Au1 In2 Ir1 Mg4 [P-6m2] by r2SCAN+SOC -> heat of formation -0.39 eV/atom
antiperovskite La3InN [Pm-3m], +1.5% biaxial strain in the (001) plane by r²SCAN -> density 6.537 g/cm3, average nearest-neighbour interatomic distance 2.791 Å, shortest La nearest-neighbour distance 2.548 Å, maximum first-shell bond length around lanthanum 2.608 Å, strain perpendicular to the (001) plane -0.822 %; vs experiment: unstrained La3InN (cubic, Pm-3m): density = 6.821 g/cm³ (calculated from X-ray lattice parameter)
Cu2 Te1 [P2_1/c] by rVV10 -> cell volume per atom 18.8 A^3/atom
PdPt5B2 [Immm] by HSE06 -> cell volume per atom 13.4 A^3/atom
Ag2 Bi1 Ga1 Se4 [P-1], P-1 ordered phase by r²SCAN -> orientationally averaged effective hole mass (harmonic average) 0.680 m_e, ΔE relative to the C2/m configuration -76.12 meV per atom
FeZn2 [I4/mmm], spins up-up-down by BEEF-vdW -> net magnetization 0.27 μB/atom
rhombohedral BiAlO3 [R3c], (11-20) plane strained biaxially by -1% by r²SCAN -> strain-induced change in total energy 2.282 meV per atom, average in-plane stress (tensile positive) -3.001 GPa
gupeiite (Fe3Si), -4.5% axial strain in the [111] direction by PBEsol -> unit-cell edge length a 5.482 Å, density 7.903 g/cm3, average nearest-neighbour interatomic distance 2.283 Å, shortest Si nearest-neighbour distance 2.279 Å, maximum first-shell bond length around silicon 2.404 Å, ⟨ε_⊥⟩ 0.934 %; vs experiment: unstrained Fe3Si (Fm-3m): a = 5.64 Å, density = 7.191 g/cm³ (single crystal, 293 K)
Cl6 In1 Lu1 [C2/m] by vdW-DF-cx -> m_e* 1.14 m_e
Mo1 Nb2 O8 [Cmm2], under 2.5 GPa pressure by GW (G₀W₀@r2SCAN) -> calculated band gap E_g 2.47 eV
FeIr3 [Pm-3m] by LDA (remark: not the ground state; doubtful) -> bulk modulus 388 GPa
K2NaLaF6 [P4/mbm] by MS1 -> heat of formation -3.26 eV/atom
Ba1 F2 [P6_3/mmc], under 4 GPa pressure by TPSSh -> calculated smallest valence-to-conduction band gap at the same k-point 7.309 eV, median photon energy hν for optical transitions 14.49 eV; vs experiment: Ba1 F2 (Fm-3m) at ambient pressure: smallest direct gap = 11.0 eV (far-UV reflectance)
beta-CuCNS [R3m], +1.6% axial strain in the [11-20] direction by HSE06 -> ⟨ε_⊥⟩ -0.394 %
Ge1 Sc4 Se7 [P-3m1], +0.75% axial strain in the [11-20] direction by M08-HX -> calculated band gap E_g 3.60 eV
Al1 As1 In1 Sb1 [P3m1] by r²SCAN -> m_e* 0.05 m_e
Ag2 Cu1 Mg3 Y3 [P-62m] by PET-MAD-S 1.6 (machine-learned potential) -> stiffness matrix element C44 37.15 GPa, ν_H 0.357, longitudinal wave velocity of the polycrystalline aggregate 3.959 km/s, polycrystalline transverse sound velocity 1.867 km/s, θ_D from elastic constants 220.2 K
K4NiPdS4 [C2/m] by MACE-MPA-0 (machine-learned potential) -> frequency of the lowest Γ-point optical mode (negative values denote imaginary frequencies) 74.21 1/cm
Al1 Ga4 P5 [R3m], (0001) plane strained biaxially by +0.8% by r²SCAN -> cell volume per atom 20.5 A^3/atom
Al3 La1 O9 Y2 [Cm] by PBE0 -> calculated smallest valence-to-conduction band gap at the same k-point 4.529 eV
Ga2 O7 Si2 [C2/m] by LDA -> orientationally averaged effective hole mass (harmonic average) 1.549 m_e
C4H12Sn [Pnma] by HSE06+D3(BJ) -> calculated smallest valence-to-conduction band gap at the same k-point 6.225 eV
Fe1 Mn1 W1 Zn1 [F-43m], in the WMnFeAl lattice by MACE-MPA-0 (machine-learned potential) -> Voigt–Reuss–Hill shear modulus 69.14 GPa, polycrystalline Young's modulus (Hill) 188.0 GPa, stiffness matrix element C11 266.4 GPa, stiffness matrix element C12 202.4 GPa, stiffness matrix element C44 115.1 GPa, ν_H 0.360
Al3 Co3 Cu1 [R3m] by EAM (force field) (remark: doubtful: it relaxed to a cell whose proportions differ from the given one's by over 8%) -> Voigt–Reuss–Hill shear modulus 37.09 GPa, polycrystalline Young's modulus (Hill) 97.61 GPa, stiffness matrix element C11 142.2 GPa, stiffness matrix element C12 62.19 GPa, stiffness matrix element C13 54.74 GPa, stiffness matrix element C33 168.7 GPa